r²SCAN+rVV10 gives HgPbF₆ (space group P4/mmm) an average DOS within approximately ±0.2 eV of the Fermi level of 0.131 states/eV per atom.
r²SCAN gives TaSi (space group Cmmm) an average DOS within approximately ±0.2 eV of the Fermi level of 0.384 states/eV per atom and an average electron speed at the Fermi level of 8.924 10⁵ m/s.
r²SCAN predicts that hcp Zn (space group P63/mmc) (at 15 GPa) has a lattice constant a of 2.609 Å, a unit-cell parameter c of 4.248 Å, a D_calc of 8.671 g/cc, an average nearest-neighbor distance ⟨d_NN⟩ of 2.604 Å, a min. Zn–1NN distance of 2.604 Å and a longest Zn–neighbour distance in the first coordination sphere of 2.604 Å. Experimentally, Zn (hcp, P63/mmc) at ambient pressure has a = 2.665, c = 4.947 Å and a density of 7.14 g/cm³ (293 K).
PET-OMat-S+D3(BJ) (machine-learned potential) gives Ga₂SeS (space group P6̄m2) (remark: without LO-TO splitting) a highest optical phonon frequency at Γ of 338 cm-1. As measured, GaSe0.5S0.5 (alloy, layered hexagonal, P63/mmc) has a highest zone-centre phonon of 340 cm⁻¹ (Raman spectroscopy).
PBEsol predicts that Rb₂LiMnF₆ (space group Fm3̄m) (in the unit cell of K₂LiMnF₆) has an average DOS within approximately ±0.2 eV of the Fermi level of 0.440 states/eV per atom, a spin polarisation near the Fermi level of 100 % and a largest local magnetic moment (spin contribution) of 3.627 Bohr magnetons.
r²SCAN predicts that Pd₄Au₃Ag₂In₃ (space group P3̄m1) (at 3 gigapascals) has a cell volume per atom of 16.9 Å³/atom.
PBEsol gives delafossite ScCuO2 (space group R-3m) (+2.4% uniaxial strain along [0001]) a mean lateral strain ε_lat of -0.847 %.
PBEsol predicts that a sheet of GeTe (-0.5% biaxial strain in its plane) has an IP of 3.98 eV.
LDA gives β-mercury(I) molybdate (space group P2₁/c) (ε_[001] = +0.8%, uniaxial) a hole effective mass (harmonic mean over directions) of 0.792 m0.
GFN1-xTB (tight binding) predicts that W₄S₇Se (space group P3m1) (ε_[11̄00] = +1.6%, uniaxial) has a computed band gap of 1.08 eV.
PET-OMAD-S (machine-learned potential) predicts that InAlSb2 (space group R3m) has a cell volume per atom of 31.8 Å³/atom.
PBE+D3(BJ) predicts that Hf₃ZrSe₈ (space group C2/m) ((100) in-plane biaxial strain of -0.8%) has a longest Se–neighbour distance in the first coordination sphere of 2.678 Å and a perpendicular strain ε_⊥ along the (100) normal of 0.304 %.
LDA gives Mn₂HfTiO₆ (space group R3) ((0001) in-plane biaxial strain of -0.5%) a lattice constant a of 5.101 Å, a unit-cell parameter c of 14.03 Å, a D_calc of 6.812 g/cc, an average nearest-neighbor distance ⟨d_NN⟩ of 1.966 Å, a min. O–1NN distance of 1.913 Å and a longest O–neighbour distance in the first coordination sphere of 2.206 Å.
PBE predicts that wurtzite MgTe (space group P63mc) (+1% biaxial strain in the (0001) plane) has a cell volume per atom of 34.9 Å³/atom. When unstrained MgTe (P63mc) is measured, the volume is 33.00 Å³/atom (diffraction).
MACE-MPA-0 (machine-learned potential) predicts that Pd₂Ni₃ (space group R3̄m) (remark: without LO-TO splitting) has a highest optical phonon frequency at Γ of 266 cm-1.
PBEsol gives rock-salt InAs (space group Fm-3m) (remark: without LO-TO splitting) a highest optical phonon frequency at Γ of 122 cm-1. In experiments on InAs (F-43m), the highest zone-centre phonon is 221.8 cm⁻¹ (polycrystal, 295 K, micro-Raman).